Calculations on CuGeAsTe (P2/m) with r²SCAN+rVV10 yield a net magnetic moment μ of 0.00 μB per atom.
With HSE06, as a correction to r²SCAN+rVV10, we obtain for the (1 0 0) facet of Zn3Cs4As2S2 (C2/m) an ionization energy (HSE06) of 1.99 eV and an electron affinity χ of the lowest-energy surface calculated with HSE06 of -0.33 eV.
With r²SCAN, we obtain for Sc7Fe6Ga (R-3) a formation energy of -0.04 eV/atom.
With r²SCAN, we obtain for red ZnP2 a shear elastic modulus of 48 GPa and a tensile modulus of 118 GPa. Experimentally, ZnP2 (P43212) has a shear modulus of 39.3 GPa (by ultrasound, on a single crystal).
Calculations on the (1 0 0) facet of Sn2HfO6 (Pmmm) with r²SCAN yield a surface energy σ of 1.38 J/m².
Calculations on Sn5Zn2Te8 (R-3m) with r²SCAN yield a shear elastic modulus of 10 GPa and a tensile modulus of 28 GPa.
With HSE, we obtain for Mg2Rb4S5 (P1) a computed minimum direct band gap of 3.64 eV.
Calculations on Cu3Ni2Zr (Imm2) with r²SCAN yield a bulk elastic modulus of 174 GPa.
With DFT-LDA, we obtain for La2Os3Rh (P63/mmc) a calculated density of 14.35 g/cc, an energy relative to competing phases of 87 meV per atom and a DOS at E_F of 0.73 per eV per atom.
Calculations on Sn7Ba6S20 (C2/c) with r²SCAN+rVV10 yield a calculated density of 4.22 g/cc, an energy relative to competing phases of 18 meV per atom and an atomisation energy per atom of 4.28 eV/atom. In the lab, Sn7Ba6S20 (monoclinic) shows a density of 4.236 g/cm³ (calculated from lattice parameters, X-ray).
With r²SCAN, we obtain for Ga7SiCN7 (R3m) an atomic volume of 11.3 Å³ per atom.
With r²SCAN, we obtain for MgNiGa2 (Cmcm) a formation energy of -0.34 eV/atom.
With r²SCAN, we obtain for the (1 3 0) facet of Sn4RhSr (Cmcm) a WF of 4.16 eV.
Calculations on Sn4Sb2Te (R-3m) with r²SCAN+rVV10 yield a calculated density of 6.74 g/cc, an energy relative to competing phases of 16 meV per atom, an atomisation energy per atom of 3.21 eV/atom and a DOS at E_F of 0.20 per eV per atom.
With r²SCAN, we obtain for Mo3OTe3 (R-3) a computed bandgap of 0.00 eV.
With HSE, we obtain for NaCa2YO4 (I-42m) a computed minimum direct band gap of 5.46 eV.
With r²SCAN, we obtain for Cu3AsS4 (I-42m) a net magnetic moment μ of 0.00 μB per atom.
Calculations on MoZr2Y12NaO24 (R-3) with HSE yield a computed bandgap of 3.21 eV.
Calculations on the (001) surface of Sc3GeN3 (Cm) with r²SCAN yield a surface energy σ of 0.21 J/m².
With r²SCAN+rVV10, we obtain for AlP (P4/nmm) a shear elastic modulus of 25 GPa and a tensile modulus of 60 GPa.
Calculations on Ge2TeSe (P63mc) with r²SCAN yield a computed bandgap of 0.35 eV.
With r²SCAN, we obtain for Al6Mg9Na8SiP16 (P1) a formation energy of -0.76 eV/atom.
Calculations on ZnK2Te2 (Ibam) with r²SCAN yield a net magnetic moment μ of 0.00 μB per atom.
With r²SCAN, we obtain for Sc20KSe30 (P2/m) an atomic volume of 26.6 Å³ per atom.